r2SCAN+rVV10 predicts that GaAsO$_4$ (#14) (no spin) has a calculated energy band gap of 3.32 eV.

HSE06 predicts that AgNiVO4 (P4122) has a calculated energy band gap of 2.77 eV.

DD-RSH-CAM with spin-orbit coupling gives Be$_4$Zn$_3$O$_7$ (#36) a calculated energy band gap of 6.87 eV.

HSE06 gives Sn$_2$Ag$_2$Ca$_3$P$_4$ (#164) a calculated energy band gap of 0.00 eV.

HSE06 predicts that Ga$_2$MgSe$_4$ (#58) has a calculated energy band gap of 2.30 eV. When Ga2MgSe4 (defect chalcopyrite-like, tetragonal, I-4) is measured, the band gap is 2.96 eV (powder, 300 K, UV-Vis-NIR diffuse reflectance).

r²SCAN gives AlGaSr$_2$Li$_2$N$_4$ (#2) a calculated energy band gap of 2.59 eV.

HSE06 predicts that langasite-type Ba$_3$Zn$_3$TeO$_{14}$P$_2$ has a calculated energy band gap of 5.05 eV.

HSE06 predicts that TiHfO$_4$ (#146) has a calculated energy band gap of 4.25 eV. Experimentally, TiHfO4 (orthorhombic, Pbcn) has an optical gap of 3.42 eV (nanostructure, nanocrystalline sputtered film, allowed indirect transition, optical transmission).

HSE06 predicts that LaBa$_2$SbO$_6$ (#12) has a calculated energy band gap of 5.80 eV.

HSE06 predicts that Ag2CdSiTeSe3 (Cm) has a calculated energy band gap of 1.21 eV.

HSE06 predicts that In4SeS3 (P3m1) has a calculated energy band gap of 1.54 eV.

HSE06 predicts that La3AlO6 (Pnma) has a calculated energy band gap of 5.45 eV.

HSE06 predicts that In$_3$BiTe$_2$ (#139) has a calculated energy band gap of 0.00 eV.

r²SCAN gives Y$_3$N$_2$F$_3$ (#166) a calculated energy band gap of 2.41 eV.

DD-r2SCANH with spin-orbit coupling gives CuNa$_5$P$_2$ (#194) a calculated energy band gap of 1.79 eV.

HSE06 predicts that ReAsS (#31) has a calculated energy band gap of 0.00 eV.

r²SCAN gives CaGeSiO$_5$ (#19) a calculated energy band gap of 4.03 eV.

r2SCANh gives TcPt$_{15}$S$_{16}$ (#12) a calculated energy band gap of 0.49 eV.

HSE06 gives Sr2Cu2ZrSe5 (C2/m) a calculated energy band gap of 0.74 eV.

HSEsol gives Mg$_2$As$_2$O$_7$ (#227) a calculated energy band gap of 2.93 eV.

HSE06 predicts that GaInBi$_2$Ba$_4$O$_{12}$ (#148) has a calculated energy band gap of 0.93 eV.

r²SCAN gives Ir$_6$Ag$_4$O$_{19}$ (#197) a calculated energy band gap of 0.00 eV.

r²SCAN predicts that Au$_6$NiMg$_9$ (#221) has a calculated energy band gap of 0.00 eV.

HSE06 predicts that Pu$_2$Ba$_2$KO$_6$F (#36) has a calculated energy band gap of 2.65 eV.

HSE06 predicts that LiSrCaMg2AlN4 (P2/m) has a calculated energy band gap of 3.38 eV.

GW (G₀W₀@r2SCAN) gives B$_2$SeS (#11) (start: r²SCAN) a calculated energy band gap of 4.01 eV.

HSE06 gives W$_3$Sc$_2$O$_{12}$ (#167) a calculated energy band gap of 5.73 eV.

HSE06 predicts that Lu2ZnSe4 (P63mc) has a calculated energy band gap of 1.74 eV.

HSE06 predicts that TcB3O8 (P21) has a calculated energy band gap of 3.85 eV.

G0W0 with spin-orbit coupling predicts that Ga$_3$In$_5$N$_8$ (#81) has a calculated energy band gap of 1.12 eV.

r2SCAN+U predicts that CuLu$_3$O$_6$ (#2) has a calculated energy band gap of 0.57 eV.

HSE06 gives Sn$_3$LiNa$_2$N$_3$ (#36) a calculated energy band gap of 1.87 eV.